First-principles data

Formula, Symmetry, Case, Theory, Remark, Result, expt.
cubic Sn₄Ge₃C, No. 215, at 3 GPa, DFT-PBE, -, a 5.839 Å; calculated density 5.879 g/cm³; average distance from each atom to its closest neighbor 2.411 Å; minimum first-shell distance around Ge 2.619 Å; longest Ge bond length in the first coordination shell 2.619 Å; ΔV/V0 -4.734 %, -
NbN, P63mc, -, AM05, -, volume per atom 12.9 Å3/atom, NbN (Fm-3m): volume 10.47 Å³/atom (diffraction)
Sn3Nb3C4Ge2, P3m1, -, DFT (r2SCAN), doubtful: it includes the strain energy of another functional's geometry, heat of formation 0.48 eV per atom, -
SrCaZr2O6, Imm2, -, SevenNet-0+D3(BJ) (machine-learned potential), without LO-TO splitting, highest Γ-point phonon frequency 769 cm^-1, -
monoclinic PtRuGeSi, No. 6, on the lattice of PtNiGeSi, DFT-PBE, -, D(E) averaged from about 0.2 eV below to about 0.2 eV above EF 0.584 states/eV per atom, -
monoclinic TiSi₃O₈, No. 5, -, DFT (LDA), doubtful: it includes the strain energy of another functional's geometry, heat of formation -3.14 eV per atom, -
VTaO4, P-4m2, -, hybrid DFT (HSE06), -, magnetic moment per atom 0.33 μB/atom, -
MgHgS2, R3m, -, SevenNet-l3i5 (machine-learned potential), -, shear modulus (VRH average) 15.26 GPa; Hill-averaged Young's modulus 41.35 GPa; elastic stiffness constant C11 74.11 GPa; elastic stiffness constant C12 40.00 GPa; elastic stiffness constant C13 32.02 GPa; elastic stiffness constant C33 72.28 GPa, -
tetragonal intermetallic CoFePdNi₅, No. 123, -, r2SCAN+rVV10, -, D(E) averaged from about 0.2 eV below to about 0.2 eV above EF 1.132 states/eV per atom; spin polarization near the Fermi level -74.36 %; maximum local spin moment 3.257 μ_B, -
orthorhombic tungsten rhenium oxide WRe₃O₁₂, No. 25, -0.8% uniaxial strain along [100], DFT (LDA), doubtful, D(E) averaged from about 0.4 eV below to about 0.4 eV above EF 0.349 states/eV per atom, -
rhombohedral Cs₆OCl₄, No. 167, +1.6% uniaxial strain along [11-20], RPBE, -, computed minimum vertical band gap 2.508 eV, -
defect chalcopyrite CdGa₂Te₄, -, -, DFT-PBE, -, heat of formation -0.38 eV per atom, -
orthorhombic barium nickel fluoride BaNiF₄, No. 36, "+1.5% uniaxial strain along [100], other dimensions held", DFT-PBEsol, -, average distance from each atom to its closest neighbor 2.089 Å; minimum first-shell distance around Ba 2.620 Å; longest Ba bond length in the first coordination shell 2.794 Å, -
WVS4, P-6m2, "-3% biaxial strain in the (0001) plane, other dimensions held", PBE+D3(BJ), -, magnetic moment per atom 0.09 μB/atom, -
orthorhombic barium titanium oxide BaTiO₃, No. 63, at 4 GPa, PBEsol+U, doubtful: it includes the strain energy of another functional's geometry, relative enthalpy ΔH vs. the Pm3̄m polymorph 239.3 meV/atom, -
Ta2O5, Pmm2, "+3.6% biaxial strain in the (001) plane, other dimensions held", PET-OMat-S+D3(BJ) (machine-learned potential), -, strain energy 45.31 meV/atom; mean in-plane normal stress in the tension-positive convention 15.14 GPa, -
tetragonal CrTiCN, No. 123, -, PET-OMat-S (machine-learned potential), not the ground state; without LO-TO splitting, highest Γ-point phonon frequency 544 cm^-1, -
Ga₃Te₂Se, -, two-dimensional (2D) nanosheet, r2SCAN+rVV10, doubtful, electron affinity 3.74 eV, -
monoclinic Nb₂CN, No. 12, -3% biaxial strain in the (001) plane, DFT-PBE, -, D(E) averaged from about 0.4 eV below to about 0.4 eV above EF 0.410 states/eV per atom; strain energy 39.96 meV/atom; mean in-plane normal stress in the tension-positive convention -20.49 GPa, -
Li2AuPtCd4, R3m, -, DFT-PBEsol, -, heat of formation -0.31 eV per atom, -
orthorhombic intermetallic InAgAu₂Sn₂, No. 71, -, DFT-PBEsol, -, D(E) averaged from about 0.2 eV below to about 0.2 eV above EF 0.419 states/eV per atom, -
MoSSe, -, "sheet, +2.4% uniaxial strain along a shortest lattice vector", Stillinger-Weber (force field), -, "strain energy 4.999 meV/atom; σ2D (uniaxial, tensile positive) 2.194 N/m", -
cubic tin arsenide SnAs, No. 225, on the lattice of SnP, AM05, -, D(E) averaged from about 0.2 eV below to about 0.2 eV above EF 0.280 states/eV per atom; average vF 16.31 10⁵ m/s, -
tetragonal sodium magnesium antimonide NaMgSb, No. 129, -3.6% biaxial strain in the (001) plane, PBE+D4, -, volume per atom 25.9 Å3/atom, unstrained NaMgSb (P4/nmm): volume 27.57 Å³/atom (diffraction)
tetragonal ordered Hf₀.₂₅Zr₀.₇₅O₂, No. 115, -3% uniaxial strain along [110], GLLB-SC, -, computed band gap 7.20 eV, -
hexagonal InFeO₃, -, -, DFT-PBE, -, spin polarization near the Fermi level 33.37 %; maximum local spin moment 3.750 μ_B, -
Ca3TiCAs2, P-6m2, -, DFT (r2SCAN), -, volume per atom 23.3 Å3/atom, -
rhombohedral ordered AlP₀.₅As₀.₅, No. 160, +1.2% biaxial strain in the (0001) plane, DFT-PBE, -, lowest zone-center optical phonon frequency (negative if imaginary) 90.98 cm^-1; ⟨ε∞⟩ 8.874, -
tetragonal SnP, -, -2% biaxial strain in the (001) plane, PET-MAD-S 1.6 (machine-learned potential), -, lowest zone-center optical phonon frequency (negative if imaginary) 233.3 cm^-1, -
orthorhombic SnTeO₅, No. 38, on the lattice of SnWO5, DFT-PBEsol, -, average distance from each atom to its closest neighbor 1.916 Å; average of the 6 shortest interatomic distances from the Te site 1.930 Å, -
trigonal ordered Sb₂As₃Ga₀.₅Al₀.₅, No. 156, -, DFT-PBEsol, -, volume per atom 29.3 Å3/atom, -
YTaO4, P21/c, -, AM05, doubtful: it includes the strain energy of another functional's geometry, heat of formation -3.21 eV per atom, "YTaO4 (M' monoclinic, P2/c): formation enthalpy -2067 kJ/mol (powder, 298 K, oxide melt solution calorimetry with literature oxide enthalpies)"